Calculated properties

As measured, unstrained CrP (Pnma) has a volume of 12.47 Å³/atom (diffraction). PET-OMat-S (machine-learned potential) predicts that MnP-type chromium phosphide [Pnma, #62] (-1.5% biaxial strain in the (100) plane) has a volume per atom of 11.9 Å³ per atom.
Measurements on unstrained ZnS (F-43m) find a volume of 20.51 Å³/atom (diffraction). SevenNet-l3i5 (machine-learned potential) gives sphalerite (zinc sulphide) (-2.4% uniaxial strain along [110]) a volume per atom of 20.0 Å³ per atom.
DFT-PBEsol predicts that Fe5Co2Pt2Ni [P4/mmm] has a volume per atom of 11.9 Å³ per atom.
In the lab, AcCl3 (P63/m) shows a volume of 28.74 Å³/atom (diffraction). r²SCAN+D4 predicts that actinium chloride (AcCl3) [P63/m, #176] has a volume per atom of 28.6 Å³ per atom.
DFT-PBEsol predicts that ordered Hf0.25Zr0.75S2 [P1, #1] has a volume per atom of 19.7 Å³ per atom.
DFT-PBEsol gives ZnHgMgTe3 [Imm2, #44] (+2% uniaxial strain along [010]) a volume per atom of 32.0 Å³ per atom.
PBE+D3 predicts that CuAu-ordered Ga2PAs [P-4m2] (-1.6% biaxial strain in the (001) plane) has a volume per atom of 21.6 Å³ per atom.
GFN1-xTB (tight binding) predicts that AlIn5N6 [Cm, #8] has a volume per atom of 16.5 Å³ per atom.
In the lab, LiVS2 (P-3m1) shows a volume of 15.19 Å³/atom (diffraction). DFT-PBEsol predicts that LiVS2 [C2/m] has a volume per atom of 14.5 Å³ per atom.
SevenNet-l3i5 (machine-learned potential) predicts that Zn3Cs2N2O [P6/mmm, #191] has a volume per atom of 29.3 Å³ per atom.
revPBE gives CuTa [R-3m, #166] a volume per atom of 16.0 Å³ per atom.
As measured, unstrained Bi2O3 (P-421c) has a volume of 16.91 Å³/atom (diffraction). PET-OMAD-S+D3(BJ) (machine-learned potential) predicts that bismuth(III) oxide (Bi2O3) [Fd-3m, #227] (+0.5% biaxial strain in the (111) plane) has a volume per atom of 16.6 Å³ per atom.